Simulation summary

crystal; symmetry; system; method; remark; result; lab value
B2 RuAl; -; ε_biax = -2.4% in the (001) plane; revTPSS; -; volume 12.9 A^3/atom; unstrained RuAl (Pm-3m): volume 13.39 Å³/atom (diffraction)
WSe2; -; 2D slab; DFT (r2SCAN); -; E_vac − E_CBM 3.68 eV; -
ScGa2Al2N5; R3m; external pressure of 5 GPa; DFT (PBEsol); -; (V − V_0)/V_0 -2.593 %; -
RbSn2As3O12; R-3; lattice fixed to that of RbSn2P3O12; PBEsol+D3; -; m_h* (harmonic average over directions) 2.677 m_e; -
Hf3As4; I-43d; -; PET-OMat-S (machine-learned potential); -; frequency of the lowest Γ-point optical mode (negative values denote imaginary frequencies) 53.39 cm-1; -
WMoO6; P21; -; DFT (PBE); doubtful: it includes the strain energy of another functional's geometry; ΔE_f -2.03 eV per atom; -
zhangpeishanite (BaFCl); -; external pressure of 4.5 GPa; PET-OMAD-S+D3(BJ) (machine-learned potential); -; volume 20.4 A^3/atom; BaFCl (P4/nmm) at ambient pressure: volume 23.25 Å³/atom (diffraction)
PdS2; P-3m1; -; r²SCAN+rVV10; -; "DOS within ~0.2 eV of E_F 0.284 states/eV per atom; Fermi velocity averaged over the Fermi surface 4.296 10⁵ m/s"; -
ScTlSe2; R-3m; -3.6% uniaxial strain along [0001]; PET-OMat-S (machine-learned potential); -; "strain energy per atom 7.002 meV atom⁻¹; uniaxial stress (tension positive) -2.300 GPa"; -
Bi4S3Te3; R3m; -; PBE+D3(BJ); -; ΔE_f -0.37 eV per atom; -
HfWO4; Cmmm; ε_biax = -0.5% in the (001) plane; BLYP; -; calculated bandgap 0.00 eV; -
Si3Ge3N8; Pm; +2.4% biaxial strain parallel to (001), zero out-of-plane strain; PET-OMat-S (machine-learned potential); -; "strain energy per atom 18.67 meV atom⁻¹; mean biaxial stress (tension positive) 10.26 GPa"; -
Al3PAs2; P3m1; -; DFT (PBE); -; ε(0) 11.2; -
KScHf2O6; I-42m; -; SevenNet-0 (machine-learned potential); without LO-TO splitting; highest-frequency Γ mode without LO–TO splitting 797 cm-1; -
Y2Sc3Al2InN8; Pmm2; under +3.6% shear between [100] and [010]; DFT (PBE); -; calculated bandgap 0.67 eV; -
ZnTe; P63mc; ε_biax = +2% in the (0001) plane; DFT (PBEsol); -; "lattice parameter a 4.377 Å; lattice parameter c 20.83 Å; ρ 5.563 g/cm3; average distance from each atom to its closest neighbor 2.635 Å; d_min(Zn–first shell) 2.630 Å; maximum distance from Zn to its first-shell neighbors 2.663 Å"; unstrained ZnTe (cubic, F-43m): density 5.51 g/cm³ (298 K)
SnSi5C6; P3m1; -; HSE06@PBE; -; calculated direct gap E_g,dir 3.421 eV; -
osbornite (TiN); -; -; DFT (r2SCAN); -; bulk elastic modulus 296 GPa; bulk modulus 292 GPa
SnGe2O3; P4/mmm; -; r²SCAN+rVV10; -; calculated bandgap 0.00 eV; -
SrCo2P3; P21/c; -; DFT (PBE); -; volume 18.3 A^3/atom; -
BiFeO3; R3c; -; revTPSS; not the ground state; "DOS within ~0.2 eV of E_F 0.550 states/eV per atom; spin polarisation in the vicinity of the Fermi level -55.93 %; maximum site-projected spin moment 2.934 μB"; ordered moment 4.11 μB (rhombohedrally distorted perovskite, single crystal, for Fe)
K2HgSnCl6; P4/mmm; lattice fixed to that of K2PbSnCl6; DFT-LDA; -; calculated bandgap 0.00 eV; -
PdNi; P-6m2; -; DFT (PBEsol); -; frequency of the lowest Γ-point optical mode (negative values denote imaginary frequencies) 124.0 cm-1; -
MnFe5Ni6; P4/mmm; ε_biax = -3% in the (001) plane; MEAM (force field); -; volume 11.1 A^3/atom; -
MoSi2C3; P63mc; -; DFT (r2SCAN); doubtful: it includes the strain energy of another functional's geometry; ΔE_f 0.03 eV per atom; -
IrPdGe; P4/nmm; -; DFT (PBEsol); -; DOS within ~0.2 eV of E_F 0.672 states/eV per atom; -
Pb2GeS2Se; P3m1; -; WC; -; m_h* (harmonic average over directions) 0.191 m_e; -
Y2Mn2O7; Fd-3m; -; DFT (PBEsol); -; net magnetization 0.55 μ_B/atom; saturation moment per atom 0.4818 μB (powder, 5 K, magnetization versus field)
CoNi4Si10; R-3m; +0.75% [0001] uniaxial strain; DFT (PBE); -; "lattice parameter a 3.825 Å; lattice parameter c 47.26 Å; ρ 4.779 g/cm3; average distance from each atom to its closest neighbor 2.331 Å; d_min(Ni–first shell) 2.337 Å; maximum distance from Ni to its first-shell neighbors 2.405 Å"; -
TaVO4; P21/c; -; RPBE; -; "DOS within ~0.4 eV of E_F 0.362 states/eV per atom; spin polarisation in the vicinity of the Fermi level 99.37 %; maximum site-projected spin moment 1.853 μB"; -
HfTi2VO8; P2; ε_biax = +0.8% in the (010) plane; WC; -; maximum site-projected spin moment 0.916 μB; -
Hf2NbTi2C5; Imm2; ε_biax = -1% in the (001) plane; PET-OMat-S (machine-learned potential); -; "strain energy per atom 3.902 meV atom⁻¹; mean biaxial stress (tension positive) -5.548 GPa"; -